Within MS-PBEl, VRhCoNi (Pmmm, no. 47) (remark: doubtful) is found to have a net magnetic moment of 0.2 μB per atom.
Within LC-ωPBE, triple perovskite Ba₃NiNb₂O₉ is found to have a net magnetic moment of 0.1 μB per atom. Measurements on it find a saturation moment per atom of 0.1467 μB (polycrystal, in a saturating field, 1.4 K, high-field DC magnetization).
MnRh₂Cd₄ (P4/mmm, no. 123) was studied in r2SCAN+rVV10, where its net magnetic moment equals 0.0 μB per atom.
VSn₂S₂Te₂Se₂ (C2/m, no. 12) was studied in rev-vdW-DF2, where its net magnetic moment equals 0.1 μB per atom.
TiMn₂Fe₅ (I4/mmm, no. 139) was studied in MS-PBEl (remark: doubtful), where its net magnetic moment equals 0.6 μB per atom.
Within DFT (PBEsol), MnCuSn (Pnma) is found to have a net magnetic moment of 1.1 μB per atom.
Within vdW-DF-C09, FeCoPtNi (P2/m, no. 10) (+2% biaxial strain parallel to (100)) is found to have a net magnetic moment of 1.4 μB per atom. Measurements on unstrained Fe0.25Co0.25Ni0.25Pt0.25 (alloy, Fm-3m) find a saturation moment per atom of 1.464 μB (magnetization isotherm at 50 K).
Within WC, CoPt₂ (I4/mmm, no. 139) is found to have a net magnetic moment of 0.9 μB per atom.
Fe₃B (Pnma, no. 62) (uniaxial ε_[001] = +1.5%, ε_⊥ = 0) was studied in DFT (r2SCAN), where its net magnetic moment equals 1.7 μB per atom.
Within DFT (PBEsol), Fe₂Co₂Ga (R-3m, no. 166) is found to have a net magnetic moment of 1.5 μB per atom.
CoNiIn₂ (P3m1, no. 156) (constrained to the AgNiIn₂ lattice) was studied in DFT (PBEsol), where its net magnetic moment equals 0.5 μB per atom.
Within hybrid DFT (HSE06), Fe2CoPdNi4 (P4/mmm) (on the lattice of Fe2PtPdNi4) is found to have a net magnetic moment of 1.5 μB per atom.